Calculated properties

crystal & symmetry & case & theory & result & lab value \\
\hline
hcp hafnium metal & - & - & PBEsol & density 13.64 g/cm³; unit-cell parameter a 3.166 angstrom; c lattice constant 5.005 angstrom & density = 13.36 g/cm³ (293 K), a = 3.197 Å (hcp (alpha), 300 K, synchrotron XRD) \\
AgGaAl & R-3m & - & PBEsol & density 6.110 g/cm³; ⟨dNN⟩ 2.612 angstrom; unit-cell parameter a 4.288 angstrom; c lattice constant 20.95 angstrom; avg. NN distance at the Ag site (8 neighbors) 2.623 angstrom & - \\
monoclinic HfSnO₄ & P2₁/m, #11 & - & PBE & density 8.423 g/cm³; ⟨dNN⟩ 2.065 angstrom; unit-cell parameter a 5.963 angstrom; b lattice parameter 3.496 angstrom; c lattice constant 7.317 angstrom; lattice parameter β (conventional cell) 111.0 degrees & - \\
PtAgRh3 & R3m & - & PBE & density 13.49 g/cm³; ⟨dNN⟩ 2.712 angstrom; unit-cell parameter a 2.764 angstrom; c lattice constant 34.14 angstrom; avg. NN distance at the Rh site (12 neighbors) 2.762 angstrom & - \\
hcp Ag & P63/mmc & - & PBE & density 10.01 g/cm³; ⟨dNN⟩ 2.933 angstrom; unit-cell parameter a 2.939 angstrom; c lattice constant 4.784 angstrom; avg. NN distance at the Ag site (12 neighbors) 2.936 angstrom & a = 2.93, c = 4.79 Å (diffraction); Ag (cubic close-packed, Fm-3m): density = 10.5 g/cm³ \\
cubic CsTlBr₃ & Pm3̄m, #221 & -3% uniaxial strain parallel to [110] & PBE & density 4.769 g/cm³; ⟨dNN⟩ 3.147 angstrom; minimum first-shell coordination distance d_min of Cs 4.029 angstrom; longest Cs bond length in the first coordination shell 4.222 angstrom; average strain perpendicular to the loading direction 1.082 % & - \\
rhombohedral Ba₂STe & R3̄m, #166 & - & PBEsol & density 4.950 g/cm³; ⟨dNN⟩ 3.266 angstrom; unit-cell parameter a 4.673 angstrom; c lattice constant 23.12 angstrom; avg. NN distance at the Ba site (6 neighbors) 3.318 angstrom & - \\
TlNaPb2I6 & P4/mmm & - & PBEsol & density 4.874 g/cm³; ⟨dNN⟩ 3.341 angstrom; unit-cell parameter a 6.195 angstrom; c lattice constant 12.46 angstrom; avg. NN distance at the Na site (12 neighbors) 4.521 angstrom & - \\
orthorhombic InAlN₂ & Pna2₁, #33 & - & PBE & density 5.400 g/cm³; ⟨dNN⟩ 1.970 angstrom; unit-cell parameter a 5.762 angstrom; b lattice parameter 6.698 angstrom; c lattice constant 5.412 angstrom; closest interatomic contact involving indium 2.171 angstrom & - \\
CuPt-ordered AlGaAs₂ & - & - & PBE & density 4.328 g/cm³; ⟨dNN⟩ 2.484 angstrom; unit-cell parameter a 4.060 angstrom; c lattice constant 19.88 angstrom; avg. NN distance at the Al site (4 neighbors) 2.482 angstrom & - \\
tetragonal CsRbSn₂Cl₆ & P4/mmm, #123 & - & PBEsol & density 3.326 g/cm³; ⟨dNN⟩ 2.972 angstrom; unit-cell parameter a 5.505 angstrom; c lattice constant 11.01 angstrom; avg. NN distance at the Sn site (6 neighbors) 2.753 angstrom & - \\
tetragonal Rb₂NaBiF₆ & P4/mmm, #123 & - & PBEsol & density 4.471 g/cm³; ⟨dNN⟩ 2.357 angstrom; unit-cell parameter a 4.522 angstrom; c lattice constant 9.389 angstrom; avg. NN distance at the Rb site (17 neighbors) 3.374 angstrom & - \\
MoTiN2 & C2 & - & PBEsol & density 7.446 g/cm³; ⟨dNN⟩ 2.069 angstrom; unit-cell parameter a 5.188 angstrom; b lattice parameter 9.110 angstrom; c lattice constant 5.166 angstrom; lattice parameter β (conventional cell) 109.7 degrees & - \\
BiTaO4 & Pmn21 & - & PBEsol & density 9.005 g/cm³; ⟨dNN⟩ 2.047 angstrom; unit-cell parameter a 3.212 angstrom; b lattice parameter 11.42 angstrom; c lattice constant 4.565 angstrom; avg. NN distance at the Bi site (5 neighbors) 2.319 angstrom & BiTaO4 (phase not stated): density = 9.149 g/cm³ (from XRD lattice parameters) \\
orthorhombic ScGaAlN₃ & Cmcm, #63 & - & PBE & density 5.048 g/cm³; ⟨dNN⟩ 2.038 angstrom; unit-cell parameter a 4.376 angstrom; b lattice parameter 12.61 angstrom; c lattice constant 4.380 angstrom & - \\
cubic Sn₄SeS₃ & Pm3̄m, #221 & - & PBEsol & density 5.538 g/cm³; ⟨dNN⟩ 2.899 angstrom; unit-cell parameter a 5.798 angstrom; avg. NN distance at the Sn site (6 neighbors) 2.899 angstrom & - \\
orthorhombic Li₂ClI & Amm2, #38 & - & rev-vdW-DF2 & density 3.045 g/cm³; ⟨dNN⟩ 2.554 angstrom; unit-cell parameter a 3.877 angstrom; b lattice parameter 3.831 angstrom; c lattice constant 12.94 angstrom; mean first-shell distance at the Li site 3.038 angstrom & - \\
rhombohedral WMo & R3̄m, #166 & - & PBEsol & density 14.57 g/cm³; ⟨dNN⟩ 2.700 angstrom; unit-cell parameter a 2.972 angstrom; c lattice constant 12.51 angstrom; avg. NN distance at the W site (6 neighbors) 2.700 angstrom & - \\
trigonal In₅AlN₆ & P31m, #157 & - & LDA & density 6.691 g/cm³; ⟨dNN⟩ 2.027 angstrom; unit-cell parameter a 5.947 angstrom; c lattice constant 5.552 angstrom; avg. NN distance at the Al site (4 neighbors) 1.899 angstrom & - \\
Sr2SnZrS2O4 & I4/m & - & LDA & density 5.228 g/cm³; ⟨dNN⟩ 2.303 angstrom; unit-cell parameter a 5.719 angstrom; c lattice constant 9.970 angstrom; avg. NN distance at the Sn site (4 neighbors) 2.073 angstrom & - \\
CdI2-type hafnium(IV) selenide & - & - & PBE+D3(BJ) & density 7.668 g/cm³; ⟨dNN⟩ 2.669 angstrom; unit-cell parameter a 3.718 angstrom; c lattice constant 6.087 angstrom; avg. NN distance at the Hf site (6 neighbors) 2.669 angstrom & density = 7.46 g/cm³, a = 3.748 Å (CdI2 type) \\
HfSi3C2Ge2 & Cm & - & PBEsol & density 6.184 g/cm³; ⟨dNN⟩ 2.067 angstrom; unit-cell parameter a 10.05 angstrom; b lattice parameter 3.044 angstrom; c lattice constant 7.686 angstrom; lattice parameter β (conventional cell) 99.53 degrees & - \\
rhombohedral MgCuO₃ & R3̄, #148 & - & PBE & density 4.459 g/cm³; ⟨dNN⟩ 1.961 angstrom; unit-cell parameter a 5.065 angstrom; c lattice constant 13.66 angstrom; avg. NN distance at the Cu site (6 neighbors) 1.946 angstrom & - \\
hexagonal W₂S₃Se & P6̄m2, #187 & P6̄m2 ordering, 20% unlike pairs & PBE+D3(BJ) & density 8.350 g/cm³; ⟨dNN⟩ 2.430 angstrom; unit-cell parameter a 3.184 angstrom; c lattice constant 24.59 angstrom & - \\
monoclinic YIn₃N₄ & C2/m, #12 & - & PBE & density 7.532 g/cm³; ⟨dNN⟩ 2.332 angstrom; unit-cell parameter a 11.10 angstrom; b lattice parameter 3.396 angstrom; c lattice constant 5.812 angstrom; lattice parameter β (conventional cell) 99.99 degrees & - \\
cubic PdSiAs & F4̄3m, #216 & - & PBEsol & density 6.646 g/cm³; ⟨dNN⟩ 2.571 angstrom; unit-cell parameter a 5.937 angstrom; avg. NN distance at the Pd site (8 neighbors) 2.571 angstrom & - \\
Co3RhAl4 & Im-3m & -0.75% biaxial strain in the (110) plane & PBE & density 6.692 g/cm³; ⟨dNN⟩ 2.490 angstrom; minimum first-shell coordination distance d_min of Al 2.490 angstrom; longest Al bond length in the first coordination shell 2.510 angstrom; relative change in the (110) interplanar spacing 0.447 % & - \\
trigonal InAl₂Sb₂As & P3m1, #156 & - & PBEsol & density 4.666 g/cm³; ⟨dNN⟩ 2.593 angstrom; unit-cell parameter a 4.345 angstrom; c lattice constant 10.61 angstrom; avg. NN distance at the In site (4 neighbors) 2.696 angstrom & - \\
hexagonal VWSe₄ & P6̄m2, #187 & - & rev-vdW-DF2 & density 7.499 g/cm³; ⟨dNN⟩ 2.518 angstrom; unit-cell parameter a 3.310 angstrom; c lattice constant 12.86 angstrom; avg. NN distance at the W site (6 neighbors) 2.546 angstrom & - \\
rhombohedral germanium monoselenide & R3m, #160 & pressurized to 2 GPa & r2SCAN & density 5.646 g/cm³; ⟨dNN⟩ 2.625 angstrom; closest interatomic contact involving germanium 2.625 angstrom & GeSe (orthorhombic, Pnma) at ambient pressure: density = 5.6 g/cm³ (298 K) \\
cubic MgAl₂ & Fd3̄m, #227 & ε_biax = -0.75% in the (001) plane & PBEsol & density 2.357 g/cm³; ⟨dNN⟩ 2.833 angstrom; minimum first-shell coordination distance d_min of Mg 3.144 angstrom; longest Mg bond length in the first coordination shell 3.296 angstrom; relative change in the (001) interplanar spacing 0.841 % & - \\
monoclinic Mg₂In₂O₅ & C2/m, #12 & - & PBE & density 5.371 g/cm³; ⟨dNN⟩ 2.095 angstrom; unit-cell parameter a 13.49 angstrom; b lattice parameter 3.165 angstrom; c lattice constant 10.50 angstrom; lattice parameter β (conventional cell) 99.05 degrees & - \\